DFT results

compound	space group	case	theory	remark	result	measured
palladium silicide	P4/nmm	-	rSCAN	-	volume 14.6 Å³ per atom	Pd2Si (P-62m): volume 13.94 Å³/atom (diffraction)
Tl₂SeBr₆	I4/m	-	revM06	doubtful	volume 31.5 Å³ per atom	-
RuCo2NiSi8	P4/mmm	+1% biaxial strain in the (001) plane	r²SCAN	doubtful	density of states within about 0.4 eV of the Fermi level 0.331 states/eV per atom	-
LuTiNO₂	I2₁2₁2₁	on the lattice of LaTiNO2	GGA-PBEsol	doubtful: two programs disagree under PBEsol	lowest optical phonon at the zone centre (negative if imaginary) -93.75 cm⁻¹	-
Sc₂ZnCdSn₂	Amm2	-	GGA-PBEsol	doubtful: the cell and its end members may not have kept one structure	energy of mixing from ScZnSn and ScCdSn in the P63/mmc structure 17.65 meV/atom	-
Ru₄NiPt₃P₄	P4̄3m	-	LDA	doubtful: it includes the strain energy of another functional's geometry	formation energy -0.50 eV per atom	-
TiSeHI	R3m	-	rVV10	-	elastic constant C13 12.35 GPa; elastic constant C33 49.92 GPa; elastic constant C44 9.21 GPa; Poisson's ratio (Hill average) 0.281	-
LiNaAg₂I₄	I4̄2m	-	r²SCAN	-	static dielectric constant 5.4	-
calcium pyrovanadate	P1̄	+1.5% uniaxial strain along [010]	GGA-PBEsol	-	volume 13.2 Å³ per atom	-
Mg₂Hf₃GeO₁₀	Cm	-	MACE-MPA-0 (machine-learned potential)	-	transverse speed of sound in a polycrystal 3.062 km/s; elastic Debye temperature 433.2 K	-
HfTiVN3	P3m1	-	HISS	-	shear modulus (Hill average) 61.04 GPa; Young's modulus (Hill average) 170.1 GPa; elastic constant C11 370.6 GPa; elastic constant C12 356.7 GPa; elastic constant C13 128.2 GPa; elastic constant C33 438.3 GPa	-
Zn₃S₂Se	P6₃mc	-	r²SCAN	-	formation energy -0.93 eV per atom	-
CsKCd₂As₂	P4mm	on the lattice of RbKCd2As2	optB88-vdW	-	theoretical band gap 0.22 eV	-
MgZn2In2Se6	P1	-2% biaxial strain in the (100) plane	revPBE0	-	theoretical smallest direct gap 2.642 eV	-
V₅W₃	Cmmm	on the lattice of Ta5W3	GGA-PBEsol	-	density of states within about 0.2 eV of the Fermi level 1.405 states/eV per atom	-
Co₃Si	P6₃/mmc	-	TM	-	theoretical band gap 0.00 eV	Co3Si (phase not stated): band gap 0 eV (metallic, no gap)
tetragonal scheelite bismuth vanadate	I4₁/a	+2% biaxial strain in the (001) plane	DD-r²SCANH	-	theoretical smallest direct gap 3.641 eV	-
CuScTe₂	I4̄2d	-	HISS	doubtful	hole mass (harmonic mean over directions) 2.555 m_e	-
lead selenide	I4/mmm	-	DD-r²SCANH	-	theoretical band gap 0.82 eV	PbSe (phase not stated): band gap 0.26 eV (300 K, thermal band gap)
In4NP3	R3m	+3% biaxial strain in the (0001) plane	r²SCAN	-	strain normal to the (0001) plane -1.733 %	-
PtCu₂In	I4̄m2	-	GGA-PBEsol	-	phonon-limited resistivity at 300 K 7.1 μΩ cm	-
K₂I₃Br	C2/m	-	HSE06	-	volume 52.8 Å³ per atom	-
Cs₃RbS₂	P4̄m2	-	GGA-PBEsol	-	hole mass (harmonic mean over directions) 1.920 m_e; shear modulus (Hill average) 6.55 GPa; Young's modulus (Hill average) 17.30 GPa; elastic constant C11 24.42 GPa; elastic constant C12 13.97 GPa	-
GeSi₅C₅Sn	P3m1	at 5 GPa	r²SCAN	-	lattice constant a 3.211 Å; lattice constant c 16.47 Å; density 4.423 g/cm³; mean distance to the nearest neighbour 1.926 Å; shortest distance from C to its first shell of neighbours 1.820 Å; longest distance from C to its first shell of neighbours 2.177 Å	-
ScCdPd₄	F4̄3m	on the lattice of ScCdNi4	r²SCAN	-	mean distance to the nearest neighbour 2.544 Å; mean distance from the Pd site to its 6 nearest neighbours 2.408 Å	-
GaAlNP	R3m	-0.5% biaxial strain in the (0001) plane	r²SCAN	without LO-TO splitting	highest zone-center phonon 684 cm⁻¹	-
Ta₃VPt₄	I4/mmm	-	HSE06	-	density of states within about 0.4 eV of the Fermi level 0.401 states/eV per atom; shear modulus (Hill average) 147.6 GPa; Young's modulus (Hill average) 374.5 GPa; highest zone-centre vibration of the computed cell 233.7 cm⁻¹; energy of mixing from VPt and TaPt in the P4/mmm structure -8.880 meV/atom; Poisson's ratio (Hill average) 0.269	-
Al₄SbPBi₂	I4̄	-	GGA-PBEsol	-	formation energy -0.09 eV per atom	-
Sc₃P₂Se	Immm	-	GGA-PBEsol	-	theoretical band gap 0.00 eV	-
L12 Ni₃Co	Pm3̄m	-	HSE06	-	volume 11.1 Å³ per atom	-
NaAgS	P6̄m2	-	GGA-PBEsol	without LO-TO splitting	highest zone-center phonon 224 cm⁻¹	-
Nb₄InGa	C2/m	-	MACE-MPA-0 (machine-learned potential)	-	bulk modulus 150 GPa	-